First-principles data

Bi4PO4I in C2/m; PBE+D3 (remark: doubtful: the gap is so narrow that the bands may be inverted); directionally averaged hole effective mass (harmonic mean): 0.351 m₀
Mg2Cu in Fddd; PET-OMat-S (machine-learned potential); mean atomic volume: 18.0 Å³/atom [expt.: volume 18.22 Å³/atom (diffraction)]
W3NbS6Se2 in P3m1; GFN1-xTB (tight binding); second-order elastic constant C33: 92.34 GPa; second-order elastic constant C44: 4.68 GPa; Poisson's ratio (Voigt–Reuss–Hill average): 0.310
MoNbTi2O8 in C2/m; r2SCAN+rVV10; magnetic moment per atom: 0.25 μB/atom
MnFeNi6 in P4/mmm; PBEsol; cell length a: 3.499 Å; c-axis length: 7.005 Å; mass per unit volume: 8.964 g/cm3; mean distance to the closest neighbouring atom: 2.461 Å; shortest center-to-vertex distance in the Ni coordination polyhedron: 2.456 Å; longest Ni bond length in the first coordination shell: 2.495 Å
ordered Sb2S1.5Te1.5 in C2/m, (001) biaxial strain, ε = +1%; LDA; mean atomic volume: 28.5 Å³/atom
In3Ga5Te3Se5 in P3m1, -1.5% biaxial strain in the (0001) plane; PBE+D3(BJ); mean atomic volume: 27.6 Å³/atom
YGa3InN5 in Imm2; PBE (remark: doubtful); me*: 0.35 m₀